Calculated properties

According to r²SCAN, TaNb2Ni2Al7 (space group Cm) has a length of lattice vector a of 13.54 angstrom, a b of 5.395 angstrom, a c of 4.935 angstrom, a mass density of 6.217 g/cm^3, an average nearest-neighbor distance of 2.647 angstrom and a β angle of the conventional unit cell of 94.03 °.

According to r²SCAN, In4AsSb3 (space group Fmm2) has a length of lattice vector a of 9.125 angstrom, a b of 9.132 angstrom, a c of 12.86 angstrom, a mass density of 5.575 g/cm^3 and an average nearest-neighbor distance of 2.733 angstrom.

At the r²SCAN level, Ag4Cu3Al (space group I4/mmm) (+2.4% uniaxial strain along [001]) shows a length of lattice vector a of 3.918 angstrom, a c of 15.48 angstrom, a mass density of 9.072 g/cm^3, an average nearest-neighbor distance of 2.735 angstrom, a shortest Ag nearest-neighbour distance of 2.724 angstrom and a longest center-to-vertex distance in the Ag coordination polyhedron of 2.772 angstrom.

According to r²SCAN, Al8SiCN4S2 (space group Amm2) (-4.5% uniaxial deformation along [100]) has a length of lattice vector a of 6.522 angstrom, a b of 6.790 angstrom, a c of 9.766 angstrom, a mass density of 2.888 g/cm^3, an average nearest-neighbor distance of 1.996 angstrom and a shortest Si nearest-neighbour distance of 2.270 angstrom.

At the r²SCAN level, CaAg2SiS4 (space group Pmn21) shows a length of lattice vector a of 8.524 angstrom, a b of 6.729 angstrom, a c of 6.457 angstrom, a mass density of 3.695 g/cm^3, an average nearest-neighbor distance of 2.301 angstrom and a shortest S nearest-neighbour distance of 2.123 angstrom.

According to HSE, Ge6SSe3Te2 (space group P3m1) (+2% (0001) biaxial strain) has a length of lattice vector a of 4.068 angstrom, a c of 20.53 angstrom, a mass density of 5.419 g/cm^3, an average nearest-neighbor distance of 2.708 angstrom, a shortest Ge nearest-neighbour distance of 2.609 angstrom and a strain along the (0001) plane normal of -2.332 %.

At the HSE level, Ga4BPAs4 (space group Imm2) (+2% (100) biaxial strain) shows a length of lattice vector a of 3.785 angstrom, a b of 3.913 angstrom, a c of 28.26 angstrom, a mass density of 4.922 g/cm^3, an average nearest-neighbor distance of 2.360 angstrom and a shortest Ga nearest-neighbour distance of 2.402 angstrom.

According to r²SCAN, Sn2V (space group Fddd) has a length of lattice vector a of 5.505 angstrom, a b of 9.427 angstrom, a c of 18.64 angstrom, a mass density of 7.921 g/cm^3 and an average nearest-neighbor distance of 2.777 angstrom. Measurements on Sn2V (Fddd) find a = 5.485, b = 9.488, c = 18.667 Å (diffraction, on the paper's own axes).

At the HSE06+D3 level, In2TeSe (space group P3m1) shows a length of lattice vector a of 4.178 angstrom, a c of 35.05 angstrom, a mass density of 5.467 g/cm^3 and an average nearest-neighbor distance of 2.738 angstrom.

At the r²SCAN level, Hf5ZrZn2O2 (space group Amm2) shows a length of lattice vector a of 8.769 angstrom, a b of 3.364 angstrom, a c of 11.05 angstrom, a mass density of 11.68 g/cm^3, an average nearest-neighbor distance of 2.361 angstrom and a shortest Zr nearest-neighbour distance of 2.289 angstrom.

At the r²SCAN level, AuBa2O2I (space group R-3m) shows a length of lattice vector a of 4.379 angstrom, a c of 31.24 angstrom, a mass density of 6.054 g/cm^3 and an average nearest-neighbor distance of 2.475 angstrom.

At the HSE level, Cd5S3Se2 (space group Immm) shows a length of lattice vector a of 3.918 angstrom, a b of 5.557 angstrom, a c of 19.64 angstrom, a mass density of 6.338 g/cm^3, an average nearest-neighbor distance of 2.740 angstrom and a shortest Cd nearest-neighbour distance of 2.725 angstrom.

At the r²SCAN level, Al4Ni2CoIr (space group Pmm2) shows a length of lattice vector a of 2.880 angstrom, a b of 4.108 angstrom, a c of 8.208 angstrom, a mass density of 8.147 g/cm^3 and an average nearest-neighbor distance of 2.475 angstrom.

At the r²SCAN level, Nb3VO10 (space group P1) shows a length of lattice vector a of 4.833 angstrom, a b of 5.516 angstrom, a c of 6.725 angstrom, a mass density of 5.001 g/cm^3, an average nearest-neighbor distance of 1.816 angstrom and a shortest Nb nearest-neighbour distance of 1.775 angstrom.

According to r²SCAN, Zn4AuCuPt2La2 (space group P-4m2) (+1.5% uniaxial deformation along [110]) has a length of lattice vector a of 4.177 angstrom, a c of 11.15 angstrom, a mass density of 10.17 g/cm^3, an average nearest-neighbor distance of 2.678 angstrom, a shortest Cu nearest-neighbour distance of 2.543 angstrom and a longest center-to-vertex distance in the Cu coordination polyhedron of 2.543 angstrom.

At the GGA-PBEsol level, Co2NiCu3 (space group P3m1) shows a length of lattice vector a of 2.469 angstrom, a c of 12.35 angstrom, a mass density of 9.350 g/cm^3 and an average nearest-neighbor distance of 2.452 angstrom.

At the GGA-PBEsol level, CuAu2AsO4 (space group P1) shows a length of lattice vector a of 4.905 angstrom, a b of 5.385 angstrom, a mass density of 8.558 g/cm^3 and an average nearest-neighbor distance of 1.836 angstrom.

At the GGA-PBEsol level, Zr3ZnIn2 (space group P4/mmm) shows a length of lattice vector a of 3.084 angstrom, a c of 12.66 angstrom, a mass density of 7.839 g/cm^3 and an average nearest-neighbor distance of 2.978 angstrom.

At the GGA-PBEsol level, Au5Pu (space group P6/mmm) shows a length of lattice vector a of 5.494 angstrom, a c of 4.612 angstrom, a mass density of 16.93 g/cm^3 and an average nearest-neighbor distance of 2.835 angstrom.

According to r²SCAN+rVV10, GeSi6C3 (space group R3m) (at p = 4.5 GPa) has a length of lattice vector a of 3.037 angstrom, a c of 48.96 angstrom, a mass density of 3.531 g/cm^3, an average nearest-neighbor distance of 1.986 angstrom, a shortest Ge nearest-neighbour distance of 2.234 angstrom and a longest center-to-vertex distance in the Ge coordination polyhedron of 2.234 angstrom.

At the r²SCAN level, ScCo2C (space group P6222) shows a length of lattice vector a of 4.706 angstrom, a c of 7.046 angstrom, a mass density of 6.444 g/cm^3, an average nearest-neighbor distance of 2.051 angstrom, a shortest Sc nearest-neighbour distance of 2.630 angstrom and a longest center-to-vertex distance in the Sc coordination polyhedron of 2.868 angstrom.

According to r²SCAN, Zn2SnF6 (space group P-62m) has a length of lattice vector a of 5.127 angstrom, a c of 5.500 angstrom, a mass density of 4.820 g/cm^3 and an average nearest-neighbor distance of 2.087 angstrom.

At the r²SCAN+rVV10 level, γ-palladium(II) chloride shows a length of lattice vector a of 5.517 angstrom, a b of 3.829 angstrom, a c of 6.456 angstrom, a mass density of 4.529 g/cm^3, an average nearest-neighbor distance of 2.313 angstrom and a β angle of the conventional unit cell of 107.6 °. Experiment gives PdCl2 (orthorhombic, Pnnm) a density of 4 g/cm³ (291 K).

According to r²SCAN, Sr3Sc2Cu2O5Se2 (space group I4/mmm) has a length of lattice vector a of 4.111 angstrom, a c of 26.68 angstrom, a mass density of 5.288 g/cm^3 and an average nearest-neighbor distance of 2.306 angstrom.